{"formula": "DySb", "sg": "Fm-3m", "xc": "r2SCAN meta-GGA", "remark": "4f moments left out", "total magnetic moment per atom [μB per atom]": 0.00, "experiment": "saturation moment per atom 5 μB (tetragonally distorted rocksalt, field-induced ferromagnetic, single crystal, 1.8 K, magnetisation)"}
{"formula": "La₅SiTe₄", "sg": "I4/m", "xc": "r2SCAN meta-GGA", "total magnetic moment per atom [μB per atom]": 0.00}
{"formula": "MnGe2O6", "sg": "P42/mnm", "xc": "r²SCAN+U", "total magnetic moment per atom [μB per atom]": 0.33}
{"formula": "Mg₃Rh₃Sn", "sg": "R3̄m", "xc": "r2SCAN meta-GGA", "total magnetic moment per atom [μB per atom]": 0.00}